Simulation summary

Within PBEsol, Hf4PdCu in Cmmm is found to have a theoretical density of 13.21 g/cm^3, a decomposition energy (negative if stable) of 5 meV atom⁻¹ and a density of states at the Fermi energy of 0.57 per eV per atom. Within r²SCAN, Ta2O2(Se2O5)(SeO3)2 in Pc is found to have a theoretical density of 5.41 g/cm^3, a decomposition energy (negative if stable) of 9 meV atom⁻¹ and a cohesive energy of 4.92 eV/atom. ZrMnPt6 in Fm-3m was studied in r²SCAN, where its chroma equals 3, its CIELAB L* equals 82, its a* (redness/greenness) equals -2, its b* equals -2, its minimum ħω_p over polarizations equals 3.82 eV and its plasma frequency anisotropy ω_p,mid/ω_p,max along the principal axes equals 1. Within a fit to the RPA's screening (on r²SCAN's bands), Mg2ZnS3 in Cc is found to have a reciprocal screening length of 1.22 Å⁻¹. Sr4AuZn3 in P4/mmm was studied in r²SCAN, where its modulus of rigidity equals 19 GPa and its modulus of elasticity in tension equals 47 GPa. Within r²SCAN, a Sc2IrGa(331) slab in Fm-3m is found to have a work function φ of 3.67 eV. Sr2Au2Sn in Immm was studied in r²SCAN+rVV10, where its heat of formation equals -0.79 eV/atom. Within anisotropic Eliashberg theory in PBEsol, with spin-orbit coupling, ZrNbPt6 in P4/mmm is found to have a T_c (anisotropic Eliashberg + SOC) of 0.0 K. In the lab, CaO (Fm-3m) shows a density of 3.32 g/cm³ (theoretical density). Within r²SCAN+U+rVV10, rock-salt CaO in Fm-3m is found to have a theoretical density of 3.41 g/cm^3 and a decomposition energy (negative if stable) of -976 meV atom⁻¹. Within r²SCAN's bands fitted to HSE06's (without spin-orbit coupling), HgBeSe2 in I-42d (temperature: 600, bands: hse06, carriers: holes, doping: 19) is found to have a HSE06 band gap of the band structure used of 1.86 eV. Within r²SCAN+rVV10, LaMnC in P4/nmm (remark: the magnetic order is undecided) is found to have a total magnetic moment per atom of 0.58 μB/atom. MgSnAsP in Cc was studied in r²SCAN+rVV10, where its bulk modulus K equals 59 GPa. Bi2W3O12 in P21/c (gap: HSE06, wavelength: 589, thickness: 500) was studied in an independent-particle absorption spectrum (r²SCAN, shifted to HSE06's gap), where its calculated absorption onset relative to the band gap equals 0.06 eV, its refractive index n (λ = 589 nm) equals 2.24 and its Δn(589 nm) equals 0.076. InAsO3 in Pnma (temperature: 300) was studied in Boltzmann equation in r²SCAN, where its isotropic average of the lattice thermal conductivity at 300 K at the r2SCAN level equals 8.14 W/(m K), its smallest eigenvalue of the κ_L tensor at 300 K (r2SCAN-BTE) equals 7.48 W/(m K), its max/min LTC anisotropy at 300 K (DFT-r2SCAN + BTE) equals 1.15, its average frequency-normalised phonon linewidth at 300 K (Boltzmann transport, r2SCAN) equals 1.82 % and its off-diagonal fraction κ_OD/κ_L at 300 K (BTE, r2SCAN) equals 4.50 %. Within DD-RSH-CAM with spin-orbit coupling, CaNb2O6 (calcium metaniobate) in Pbcn is found to have a calculated band gap E_g of 6.58 eV. Within r²SCAN, CaPbTe2 in R-3m is found to have a heat of formation of -1.19 eV/atom. Ruddlesden–Popper Sr3Ti2O7 in I4/mmm was studied in r²SCAN with the gap of HSE06, with independent particles, where its max. principal optical refractive index extrapolated to zero photon energy equals 2.13 and its single-oscillator energy E_0 equals 7.8 eV. Sr3Rh2 in Cmmm was studied in r²SCAN, where its modulus of rigidity equals 17 GPa and its modulus of elasticity in tension equals 44 GPa. Within r²SCAN, TiGeSi in Cmcm is found to have a modulus of rigidity of 95 GPa and a modulus of elasticity in tension of 227 GPa. Within r²SCAN+rVV10, the (110) surface plane of Ca2V2O7 (calcium pyrovanadate) in P-1 is found to have a γ_surf of 0.72 J/m2. When Li2Cu5Si4O14 (P-1) is measured, the volume is 10.82 Å³/atom (diffraction). Li2Cu5Si4O14 in P-1 was studied in r²SCAN+U, where its average volume per atom equals 10.8 A^3/atom. Within r²SCAN, Sc4TiN5 in I4/mmm is found to have a bulk modulus K of 226 GPa. Within r²SCAN+rVV10, AgCu2SbS4 in I-42m is found to have a bulk modulus K of 73 GPa. Within r²SCAN, RbGaI3 in P21/c is found to have a total magnetic moment per atom of 0.00 μB/atom.